Calculations on orthorhombic NiSc₄N₃ (space group No. 63) with r2SCAN yield an atomic volume of 12.6 Å³/atom. With r2SCAN, we obtain for Ca4IrIn (space group C2/c) an atomic volume of 29.5 Å³/atom. Calculations on CsNiO2 (space group C2/m) with r²SCAN+U yield an atomic volume of 21.9 Å³/atom. With r²SCAN+rVV10, we obtain for tetragonal Hg₃Au₂Te₄ (space group No. 121) an atomic volume of 33.7 Å³/atom. Calculations on trigonal MgIr₂Ga₂ (space group No. 164) with r²SCAN+rVV10 yield an atomic volume of 16.1 Å³/atom. Calculations on triclinic BiRe₄S₈Br₂ (space group No. 2) with vdW-DF-cx yield an atomic volume of 21.9 Å³/atom. Calculations on orthorhombic SnAsP (space group No. 55) with r²SCAN+rVV10 yield an atomic volume of 25.2 Å³/atom. With r2SCAN, we obtain for Zr2OsPtSb2 (space group P-4m2) an atomic volume of 21.4 Å³/atom. With r2SCAN, we obtain for monoclinic Cs₂Rb₈Cr₁₁Te₁₆ (space group No. 8) an atomic volume of 36.3 Å³/atom. Calculations on orthorhombic Gd₂CrTaO₇ (space group No. 74) with r²SCAN+U yield an atomic volume of 12.3 Å³/atom. Calculations on orthorhombic bismuth nickelate (space group No. 62) with r2SCAN yield an atomic volume of 12.2 Å³/atom. With r2SCAN, we obtain for orthorhombic MoMn₃B₄ (space group No. 36) an atomic volume of 9.1 Å³/atom. With r2SCAN, we obtain for Ti5HgB8 (space group P-6m2) an atomic volume of 10.0 Å³/atom. Calculations on orthorhombic Al₃B₈ (space group No. 69) with r2SCAN yield an atomic volume of 8.9 Å³/atom. Calculations on RhSbSe (space group P213) with r²SCAN+rVV10 yield an atomic volume of 19.9 Å³/atom. With HSE06, we obtain for monoclinic ZrSnTe₃ (space group No. 11) an atomic volume of 35.5 Å³/atom. With r2SCAN, we obtain for tetragonal Ta₉W (space group No. 83) an atomic volume of 17.8 Å³/atom. With r2SCAN, we obtain for tetragonal Y₅ZnSb₄ (space group No. 87) an atomic volume of 29.3 Å³/atom. With r2SCAN, we obtain for Ba3ScN3 (space group Pnma) an atomic volume of 21.8 Å³/atom. With r2SCAN, we obtain for rhombohedral Fe₆GaSi (space group No. 166) an atomic volume of 11.6 Å³/atom. With r²SCAN+U, we obtain for layered LiCrO2 (space group R-3m) an atomic volume of 8.7 Å³/atom. In the lab, LiCrO2 (R-3m) shows a volume of 8.76 Å³/atom (diffraction). Calculations on h-boron nitride (space group No. 194) with r²SCAN+rVV10 yield an atomic volume of 8.8 Å³/atom. Experimentally, it has a volume of 9.04 Å³/atom (diffraction). Calculations on La16As2O16Te3Se2 (space group C2/m) with r²SCAN+rVV10 yield an atomic volume of 21.9 Å³/atom. With r²SCAN+rVV10, we obtain for monoclinic Rb₂CuZnSiAs₃ (space group No. 6) an atomic volume of 29.8 Å³/atom.